First-principles data

Au (Fm-3m) by MS2 → volume 17.2 Å³/atom [observed: volume 16.88 Å³/atom (293 K, diffraction)]
rhombohedral As2GeZn (11-20) (R3m, #160), d_slab = 8.0 Å by DFT-PBEsol → computed band gap 0.20 eV [observed: bulk As2GeZn (I-42d): band gap 1.16 eV (thermal gap, extrapolated to 0 K, conductivity)]
tetragonal CaO6SrTi2 (I-42m, #121) by DFT-PBEsol → volume 11.4 Å³/atom
alpha-SiZr (0 1 0) (Pnma, #62), d_slab = 5.7 Å by DFT-PBEsol → work function 3.82 eV
CuBS2 (I-42d) by DFT-PBE → lattice constant a 5.031 Å, lattice constant c 9.077 Å, density 4.003 g/cm³, mean distance to the nearest neighbour 2.039 Å, shortest distance between two atoms 1.956 Å [observed: a = 5.044, c = 8.947 Å (powder X-ray diffraction)]
orthorhombic AlAsPdTi (1 0 0) (Pmn21, #31), d_slab = 9.0 Å by DFT-PBE → mean distance to the nearest neighbour 2.505 Å, distance between the film's outermost nuclei 7.293 Å, shortest distance between two atoms 2.426 Å
monoclinic MgO6V2 (C2/m, #12), neutral missing vanadium atom (Va_V), 27 atoms/cell by DFT-PBE (remark: doubtful) → net spin moment of the cell 3.001 μB, largest spin moment on one atom 0.811 μB
tetragonal HfO8Si2Sn (I-4m2, #119), Sb on the Si site (Sb_Si) (site 2 of 2), 1-in-6 replacement by DFT-PBEsol (remark: doubtful) → substitution energy 7.68 eV
PtSe2, Sb substituting for Se in a sheet, 7.14% Sb by DFT-PBEsol → height between the outermost atoms 2.877 Å, mean distance from the doped site to its 3 nearest neighbours 2.645 Å, change in area per atom 0.269 %
Cd3HgTe4 (Cm), (010) surface, 6.9 Å film by DFT-PBEsol → computed band gap 1.60 eV [observed: Cd0.75Hg0.25Te (alloy, F-43m): optical gap 1.15 eV (film, electrodeposited as x = 0.72, annealed at 300 C with Hg loss, optical absorption)]
rhombohedral Sc2Te3 (R-3m, #166), isolated sheet, 3 ML by hybrid DFT (HSE06) → ionization potential 5.53 eV
Ga4In4SSe3Te4, isolated sheet by PET-MAD-S 1.6 (machine-learned potential) (remark: doubtful: the cell and its end members may not have kept one structure) → energy of mixing from InGaSeTe and InGaSTe as such sheets -0.193 meV/atom
L12 FeNi3 by EAM (force field) → longitudinal speed of sound in a polycrystal 5.394 km/s, transverse speed of sound in a polycrystal 2.838 km/s, elastic Debye temperature 423.6 K [observed: FeNi3 (phase not stated): Debye temperature 400 K (calorimetric, approximate value, specific heat)]
Se3S (Im-3m) by rev-vdW-DF2 (remark: doubtful: the cell and its end members may not have kept one structure) → energy of mixing from Se and S in the Pm-3m structure 6.815 meV/atom
hexagonal AsI2Sr2Tl (P-6m2, #187), ε_biaxial = +0.75%, strain plane (0001) in the ordered-cell basis by hybrid DFT (HSE06) → computed widest gap near the Fermi level 0.768 eV, computed gap between filled and empty levels 0.768 eV
triclinic Cr2MoSi8W (P-1, #2) by r2SCAN+rVV10 → formation energy -0.33 eV/atom